First-principles data

## tetragonal MnCoNi6 [P4/mmm], -2% axial strain in the [110] direction
MEAM (force field) results
cell volume per atom: 11.0 A^3/atom

## tetragonal Mn3PtAs [P-4m2]
r2SCAN results
cell volume per atom: 19.7 A^3/atom

## TlBiS2 [R-3m], at 4 GPa
PBE results
cell volume per atom: 25.6 A^3/atom
observed: TlBiS2 (R-3m) at ambient pressure: volume 26.59 Å³/atom (295 K, diffraction)

## monoclinic Mg2GaAl3O8 [Cm]
MACE-MPA-0+D3(BJ) (machine-learned potential) results
cell volume per atom: 10.1 A^3/atom

## tetragonal Cd2ZnS2Se [I-4m2], +0.5% isotropic strain within the (001) plane
PET-OMat-S (machine-learned potential) results
cell volume per atom: 25.3 A^3/atom

## hexagonal HfCl3 (hafnium(III) chloride) [P63/mcm], pressurized to 1.5 GPa
PBE+D3(BJ) results
cell volume per atom: 23.7 A^3/atom

## tetragonal Pb2TiTaO6 [P4/mmm], -0.8% axial strain in the [110] direction
PBE results
cell volume per atom: 13.1 A^3/atom

## orthorhombic HfZr2TiO8 [C222], +1.2% isotropic strain within the (001) plane
PW91 results
cell volume per atom: 13.9 A^3/atom

## monoclinic Hf2ZrTiO8 [P2/m], +0.5% axial strain in the [001] direction
PBEsol results
cell volume per atom: 11.9 A^3/atom

## Ir2PtNiSi4 [Amm2], -3.6% biaxial strain in the (010) plane
PET-OMat-S (machine-learned potential) results
cell volume per atom: 13.6 A^3/atom

## hexagonal Y2InGaSe6 [P-6m2]
PBEsol results
cell volume per atom: 26.9 A^3/atom

## cubic BZO [Pm-3m], +1% isotropic strain within the (110) plane
AM05 results
cell volume per atom: 15.0 A^3/atom
observed: unstrained BaZrO3 (Pm-3m): volume 14.73 Å³/atom (diffraction)